First-principles data

AgNiIn<sub>3</sub> (P3m1, No. 156) by PET-OMat-S (machine-learned potential) (remark: without LO-TO splitting) -> highest phonon wavenumber at q = 0 (without LO–TO splitting) 189 1/cm
VMnGa2 (F-43m) by r2SCAN (remark: doubtful: a missing or small moment may come from starting with too little spin, or none; without LO-TO splitting) -> highest phonon wavenumber at q = 0 (without LO–TO splitting) 264 1/cm
BiCuO<sub>4</sub> (Cmmm, No. 65), +1% (001) biaxial strain by HISS (remark: doubtful: it relaxed to a cell whose proportions differ from the given one's by over 8%; without LO-TO splitting) -> highest phonon wavenumber at q = 0 (without LO–TO splitting) 757 1/cm
SrAgBi (I41md) by PBEsol (remark: without LO-TO splitting) -> highest phonon wavenumber at q = 0 (without LO–TO splitting) 154 1/cm
L10 CoPt (P4/mmm, No. 123), +2% axial strain in the [001] direction by MEAM (force field) (remark: without LO-TO splitting) -> highest phonon wavenumber at q = 0 (without LO–TO splitting) 214 1/cm
WRu2Ni (P4/mmm), -1% uniaxial strain along [001] by r2SCAN (remark: without LO-TO splitting) -> highest phonon wavenumber at q = 0 (without LO–TO splitting) 236 1/cm
cubic perovskite SrSiO<sub>3</sub>, -1.6% axial strain in the [110] direction by r2SCAN (remark: without LO-TO splitting) -> highest phonon wavenumber at q = 0 (without LO–TO splitting) 668 1/cm
ZnMoN<sub>2</sub> (P6<sub>3</sub>mc, No. 186), +2% (10-10) biaxial strain by PET-MAD-S 1.6 (machine-learned potential) (remark: without LO-TO splitting) -> highest phonon wavenumber at q = 0 (without LO–TO splitting) 796 1/cm
CuGePS (R3m, No. 160) by PET-OMAD-S (machine-learned potential) (remark: without LO-TO splitting) -> highest phonon wavenumber at q = 0 (without LO–TO splitting) 398 1/cm
In<sub>4</sub>SeS<sub>3</sub> (Cm, No. 8), +1% (100) biaxial strain by PET-OMAD-S+D3(BJ) (machine-learned potential) (remark: without LO-TO splitting) -> highest phonon wavenumber at q = 0 (without LO–TO splitting) 302 1/cm
LaAuO<sub>2</sub> (R-3m, No. 166) by r2SCAN (remark: without LO-TO splitting) -> highest phonon wavenumber at q = 0 (without LO–TO splitting) 639 1/cm
CaBi2HfO6 (R3), -3.6% biaxial strain in the (0001) plane by r2SCAN (remark: without LO-TO splitting) -> highest phonon wavenumber at q = 0 (without LO–TO splitting) 682 1/cm
Ag4Rb3KSe4 (I4mm, tetragonal), [001], [110] shear strain component = +5.4% by MACE-MPA-0 (machine-learned potential) (remark: without LO-TO splitting) -> highest phonon wavenumber at q = 0 (without LO–TO splitting) 130 1/cm
Ba<sub>2</sub>LaSbO<sub>6</sub> (Fm-3m, No. 225) by HSE06 (remark: without LO-TO splitting) -> highest phonon wavenumber at q = 0 (without LO–TO splitting) 765 1/cm
MgZn2WN4 (I-42m) by PBEsol (remark: without LO-TO splitting) -> highest phonon wavenumber at q = 0 (without LO–TO splitting) 884 1/cm
CuAgCdSnS<sub>2</sub>Te<sub>2</sub> (C2, No. 5) by r2SCAN (remark: without LO-TO splitting) -> highest phonon wavenumber at q = 0 (without LO–TO splitting) 293 1/cm
Pt<sub>7</sub>Ag (Fm-3m, No. 225) by GFN1-xTB (tight binding) (remark: without LO-TO splitting) -> highest phonon wavenumber at q = 0 (without LO–TO splitting) 179 1/cm
MoPt2 (Immm), -3% uniaxial strain along [010], other dimensions held by r2SCAN (remark: without LO-TO splitting) -> highest phonon wavenumber at q = 0 (without LO–TO splitting) 200 1/cm
HgAlTeI (P3m1, No. 156) by PBEsol (remark: doubtful: it relaxed to a cell whose proportions differ from the given one's by over 8%; without LO-TO splitting) -> highest phonon wavenumber at q = 0 (without LO–TO splitting) 410 1/cm
orthorhombic Sb2Se3 (Pnma) by HSE06+D3 (remark: without LO-TO splitting) -> highest phonon wavenumber at q = 0 (without LO–TO splitting) 241 1/cm; vs experiment: highest zone-centre phonon = 213 cm⁻¹ (at 300 K, by Raman spectroscopy, on a single crystal)
Fe<sub>4</sub>Ni<sub>5</sub> (I4/mmm, No. 139) by r2SCAN (remark: without LO-TO splitting) -> highest phonon wavenumber at q = 0 (without LO–TO splitting) 295 1/cm
Ru<sub>2</sub>Pt<sub>3</sub> (R-3m, No. 166) by PET-OMat-S (machine-learned potential) (remark: without LO-TO splitting) -> highest phonon wavenumber at q = 0 (without LO–TO splitting) 247 1/cm
Fe<sub>7</sub>Ga (I4/mmm, No. 139), +1.5% (110) biaxial strain by r2SCAN (remark: without LO-TO splitting) -> highest phonon wavenumber at q = 0 (without LO–TO splitting) 302 1/cm
ZrV<sub>4</sub>W (F-43m, No. 216) by HSE06 (remark: without LO-TO splitting) -> highest phonon wavenumber at q = 0 (without LO–TO splitting) 316 1/cm